Calculated properties

Cu2SiSe3 [Cmc2_1] was studied in HSE06 + spin-orbit coupling, where its intrinsic Seebeck coefficient at 900 K with DOS scattering equals -790 uV/K.
Within r2SCAN + spin-orbit coupling, Ag2HgSnSe2S2 [C2] (remark: The undoped crystal's own electrons and holes change the coefficient by 10 μV/K or more up to 10¹⁸ per cm³ at 300 K, up to 10¹⁹ at 600 K and up to 10²⁰ at 900 K, and the second set's often at heavier doping and lower temperature too. Those values, of which some even have their sign reversed, hang on the gap, and on giving electrons and holes the same relaxation time. r2SCAN usually makes a gap too narrow. HSE06 gives these bands a gap of 0.74 eV) is found to have an intrinsic S at T = 300 K along the principal axis with the smallest σ of -262 uV/K, an intrinsic S at T = 600 K along the principal axis with the smallest σ of -136 uV/K and an intrinsic S at T = 900 K along the principal axis with the smallest σ of -103 uV/K.
Within r2SCAN meta-GGA, LaNiSn [Pnma] is found to have a pressure coefficient of the highest-frequency mode of 6.7 cm-1/GPa, a mode gamma of the highest-energy phonon of 2.47, a min. Grüneisen γ (modes ≥ 50 cm-1) of 0.7 and an incompressibility of 69 GPa.
Cu2Mn3O8 [C2/m] (at 600 K) was studied in r2SCAN+U, where its lattice thermal conductivity equals 6.6 W/m-K, its lattice contribution to thermal conductivity in the isotopically pure limit equals 6.7 W/m-K, its polycrystalline lattice thermal conductivity (100 nm grain size) equals 4.9 W/m-K, its lattice heat diffusivity equals 1.8 mm²/s, its isochoric volumetric heat capacity equals 3.76 MJ/(m³ K) and its anharmonic phonon line width in % of frequency (heat-capacity-weighted average) equals 2.5.
Within r2SCAN meta-GGA, cubic AlN [F-43m] is found to have an isotropic average of the static dielectric tensor of 8.0, an average polar optical phonon energy ħω_po of 113 meV and a ⟨ħω_ph⟩ of 66 meV. Experimentally, AlN (F-43m) has a static permittivity of 8.07 (film, from the ellipsometric dielectric function).
CsMnS3 [P-1] was studied in r2SCAN+rVV10, where its Cs-projected ⟨ωph⟩ equals 57 cm-1, its Mn-projected ⟨ωph⟩ equals 222 cm-1 and its S-projected ⟨ωph⟩ equals 212 cm-1.
Within PBEsol + spin-orbit coupling, L12 YPt3 [Pm-3m] is found to have a ħω_ph at 50% of cumulative ρ(77 K) of 12 meV.
YSi3N5 [P2_12_12_1] was studied in r2SCAN meta-GGA, where its theoretical band gap equals 4.32 eV.
Within r2SCAN+U, ZnCoF6 [R-3] (at 300 K) is found to have a lattice thermal conductivity of 5.6 W/m-K, a lattice contribution to thermal conductivity in the isotopically pure limit of 5.6 W/m-K, a polycrystalline lattice thermal conductivity (100 nm grain size) of 4.2 W/m-K, a lattice heat diffusivity of 1.9 mm²/s, an isochoric volumetric heat capacity of 2.98 MJ/(m³ K) and an anharmonic phonon line width in % of frequency (heat-capacity-weighted average) of 3.0.
cubic SrHfO3 was studied in r2SCAN meta-GGA (remark: has imaginary modes), where its frequency of the most unstable phonon mode equals -170 cm-1, its highest phonon frequency ω_max equals 876 cm-1 and its highest longitudinal-optic mode frequency at the Brillouin zone centre equals 758 cm-1.
Negative charge carriers (e⁻) in α-UOF4 was studied in r2SCAN + spin-orbit coupling (remark: The electrons are so heavy that they may hop rather than move in bands, which the calculation assumes), where its 600 K Seebeck coefficient when doped to 1e+18 carriers per cubic centimeter equals -856 uV/K, its 600 K Seebeck coefficient when doped to 1e+19 carriers per cubic centimeter equals -657 uV/K, its 600 K Seebeck coefficient when doped to 1e+20 carriers per cubic centimeter equals -459 uV/K and its 600 K Seebeck coefficient when doped to 1e+21 carriers per cubic centimeter equals -260 uV/K.
Within r2SCAN+U, CoIrAsO6 [P-31c] (temp. 300 K) is found to have a 100 × F_cubic/F_harmonic at classical thermal displacements of 12, a four-phonon scattering as a percentage of all scattering of heat-carrying phonons of 4 and a coherence contribution to lattice thermal conductivity in percent of 3.
Within HSE06 + spin-orbit coupling, electrons in InNbO4 [C2/m] is found to have a 900 K Seebeck coefficient when doped to 1e+18 carriers per cubic centimeter of -801 uV/K, a 900 K Seebeck coefficient when doped to 1e+19 carriers per cubic centimeter of -602 uV/K, a 900 K Seebeck coefficient when doped to 1e+20 carriers per cubic centimeter of -404 uV/K and a 900 K Seebeck coefficient when doped to 1e+21 carriers per cubic centimeter of -204 uV/K.
The Sb 3d core level of hexagonal GeSb2Te4 [R-3m] (reference: antimony, in space group 166) was studied in r2SCAN meta-GGA, where its EB referred to the valence-band maximum (VBM) equals 528.76 eV, its core-level shift equals 0.56 eV, its initial-state core-level shift equals 0.35 eV and its final-state contribution to the CLS equals 0.21 eV.
Na5Eu4Si4O16F [I-4] (temp. 300 K) was studied in r2SCAN meta-GGA, where its lattice thermal conductivity equals 1.0 W/m-K, its lattice contribution to thermal conductivity in the isotopically pure limit equals 1.0 W/m-K, its polycrystalline lattice thermal conductivity (100 nm grain size) equals 0.98 W/m-K, its lattice heat diffusivity equals 0.41 mm²/s, its isochoric volumetric heat capacity equals 2.48 MJ/(m³ K) and its anharmonic phonon line width in % of frequency (heat-capacity-weighted average) equals 5.5.
Within r2SCAN+rVV10, BiSbTe3 [R3m] is found to have a r.m.s. amplitude of thermal vibration of Bi along the c-axis at T = 298 K of 0.142 Å, an rms vibrational amplitude of bismuth in a direction perpendicular to c at 298 K of 0.118 Å, a r.m.s. amplitude of thermal vibration of Sb along the c-axis at T = 298 K of 0.140 Å, an rms vibrational amplitude of antimony in a direction perpendicular to c at 298 K of 0.122 Å, a r.m.s. amplitude of thermal vibration of Te along the c-axis at T = 298 K of 0.116 Å and an rms vibrational amplitude of tellurium in a direction perpendicular to c at 298 K of 0.113 Å.